Task: estimate the r²SCAN result for HfTiN2 (R3m).
Answer: formation energy from the elements -1.62 eV per atom

Q: What does GGA-PBE give for rhombohedral Al4C3 (R-3m) (-1% biaxial strain in the (0001) plane)?
A: The ΔE vs. the undeformed cell is 3.167 meV/atom and the mean in-plane stress (negative in compression) is -4.399 GPa.

Q: What does GGA-PBEsol give for perovskite potassium zinc fluoride (No. 221)?
A: The V/N is 13.3 A^3/atom.
When KZnF3 (Pm-3m) is measured, the volume is 13.29 Å³/atom (diffraction).

Q: What does PET-MAD-S 1.6 (machine-learned potential) give for rutile tin dioxide (at 8 GPa)?
A: The average lattice thermal conductivity at 300 K is 43.25 W/(m·K), the κ<sub>lat</sub> ⊥ c at 300 K is 36.61 W/(m·K), the c-axis component of the lattice thermal conductivity tensor at 300 K is 56.54 W/(m·K) and the mean phonon thermal conductivity κ<sub>ph</sub> at 300 K, excluding phonon-isotope scattering is 45.87 W/(m·K).
Experiment gives SnO2 (P42/mnm) at ambient pressure a thermal conductivity of 30.4 W/(m K) (328 K) and a thermal conductivity of 98 W/(m K) (along c, 300 K). Experiment gives SnO2 (rutile, P42/mnm) at ambient pressure a thermal conductivity of 55 W/(m K) (in the basal plane).